Computed values

monoclinic SO₃ (space group P2₁/c), -2% axial strain in the [001] direction | r2SCAN+D3(BJ) | electron effective mass 0.79 m_e
tetragonal VFe₆Ni₇ (space group P4/mmm), 1.5 GPa | r2SCAN | lattice constant a 2.504 Å | lattice constant c 24.87 Å | density 8.484 g/cm³ | mean distance to the nearest neighbour 2.499 Å | mean distance from the V site to its 12 nearest neighbours 2.537 Å
TaS2H (space group R3m) | rVV10 | formation energy -0.9 eV/atom
LiCa2RuO6 (space group I4/m), -0.8% uniaxial strain along [110] | HSE06 (remark: doubtful: the cells may differ in a second way, such as a distortion that only some of them made, so their differences needn't come from the stated change) | volume 11 Å³/atom
ilmenite-type MgGeO3 (space group R-3), -1.5% uniaxial strain along [1-100] | HSE06 | mean transverse strain 0.409 %
rhombohedral TaNb₄N₅ (space group R3̄m), 3 GPa | r2SCAN | change in volume -0.906 %
KAuCl4 (space group P21/c), +2.4% uniaxial strain along [010] | r2SCAN | lattice constant a 8.635 Å | lattice constant b 6.539 Å | lattice constant c 12.18 Å | density 3.669 g/cm³ | mean distance to the nearest neighbour 2.447 Å | shortest distance from K to its first shell of neighbours 3.172 Å [measured: KAuCl4 (P21/c): a = 8.619, b = 6.35, c = 12.169 Å (178 K, X-ray diffraction, on the paper's own axes); unstrained KAuCl4 (monoclinic, P21/c): density 3.75 g/cm³]
Sc2STe2 (space group R-3m), -0.8% biaxial strain in the (0001) plane | r2SCAN+rVV10 | density of states within about 0.2 eV of the Fermi level 0.070 states/eV per atom | energy relative to the unstrained cell 1.310 meV/atom | mean in-plane stress, positive in tension -0.849 GPa